Ti2ZrN4 [No. 63] | DFT (r2SCAN) | volume per atom: 10.4 Å³ per atom
MnSe2 [No. 166] | r2SCAN+rVV10 | volume per atom: 21.5 Å³ per atom; vs experiment: MnSe2 (Pa-3): volume 22.02 Å³/atom (diffraction)
MnNb3Se6 [P6322] | DFT (r2SCAN) | volume per atom: 21.0 Å³ per atom
1T-VSe2 [P-3m1] | r2SCAN+rVV10 | volume per atom: 20.5 Å³ per atom
PbSe0.257Po0.743 [No. 225], random alloy | r2SCAN+rVV10 | volume per atom: 34.6 Å³ per atom
BaMo0.25Nb0.75O3 [No. 221], random alloy | r2SCAN+U | volume per atom: 13.9 Å³ per atom
HgMgTe (Hg fraction 0.371) [No. 216], random alloy | r2SCAN+rVV10 | volume per atom: 33.9 Å³ per atom
Pb0.891Mg0.109S [No. 225], random alloy | r2SCAN+rVV10 | volume per atom: 25.4 Å³ per atom
NiW0.875Mo0.125O4 [No. 13], random alloy | r2SCAN+U | volume per atom: 10.7 Å³ per atom
NiCa4O6 [No. 167] | DFT (r2SCAN) | volume per atom: 12.0 Å³ per atom
CuAg2PSe4 [No. 82] | DFT (r2SCAN) | volume per atom: 23.3 Å³ per atom
Ta2V0.5Mg0.5O6 [No. 136], random alloy | r2SCAN+U | volume per atom: 11.5 Å³ per atom
CdZnTe (Cd fraction 0.371) [No. 216], random alloy | r2SCAN+rVV10 | volume per atom: 30.4 Å³ per atom
YGe0.233Ga0.767 [No. 63], random alloy | DFT (r2SCAN) | volume per atom: 23.6 Å³ per atom
Bi2Fe2.5Al1.5O9 [No. 55], random alloy | r2SCAN+U | volume per atom: 13.0 Å³ per atom
Cd0.75Mg0.25SiAs2 [No. 122], random alloy | DFT (r2SCAN) | volume per atom: 23.8 Å³ per atom
YDyO3 [Ia-3], random alloy | DFT (r2SCAN) | volume per atom: 14.9 Å³ per atom
CoNiS4 [No. 12] | r2SCAN+rVV10 | volume per atom: 15.1 Å³ per atom
SrPt5 [P6/mmm] | DFT (r2SCAN) | volume per atom: 18.7 Å³ per atom; vs experiment: volume 18.35 Å³/atom (diffraction)
tetragonal SnSrO3 | DFT (r2SCAN) | volume per atom: 13.2 Å³ per atom; vs experiment: SnSrO3 (Pnma): volume 13.13 Å³/atom (diffraction)
W0.85Pt0.15Se2 [No. 194], random alloy | r2SCAN+rVV10 (remark: The cell didn't keep the structure that is given, since its atoms moved up to 1.4 Å from their sites, so its values are those of a distorted form) | volume per atom: 21.4 Å³ per atom
PbSe2 [No. 140] | r2SCAN+rVV10 | volume per atom: 26.8 Å³ per atom
CuAl0.375In0.625S2 [I-42d], random alloy | DFT (r2SCAN) | volume per atom: 20.1 Å³ per atom
Pb0.875V0.125O [P4/nmm], random alloy | r2SCAN+rVV10 | volume per atom: 19.2 Å³ per atom
InAlAs (In fraction 0.489) [No. 216], random alloy | r2SCAN+rVV10 | volume per atom: 25.2 Å³ per atom
GeSSe (Se fraction 0.75) [No. 62], random alloy | r2SCAN+rVV10 | volume per atom: 23.1 Å³ per atom
La0.5Y0.5VO3 [No. 14], random alloy | r2SCAN+U | volume per atom: 11.8 Å³ per atom
(Bi0.75V0.25)2Te3 [No. 166], random alloy | r2SCAN+rVV10 | volume per atom: 32.7 Å³ per atom
LaV0.25Pd0.75O3 [P21/c], random alloy | r2SCAN+U (remark: The cell didn't keep the structure that is given, since it was strained by 6%, so its values are those of a distorted form) | volume per atom: 13.4 Å³ per atom
Te2O5 [No. 4] | DFT (r2SCAN) | volume per atom: 14.2 Å³ per atom; vs experiment: volume 13.85 Å³/atom (diffraction)
4H-NbSe2 | r2SCAN+rVV10 | volume per atom: 22.2 Å³ per atom; vs experiment: volume 22.24 Å³/atom (diffraction)
molybdenite (MoS2) [No. 194] | r2SCAN+rVV10 | volume per atom: 18.1 Å³ per atom; vs experiment: volume 17.73 Å³/atom (diffraction)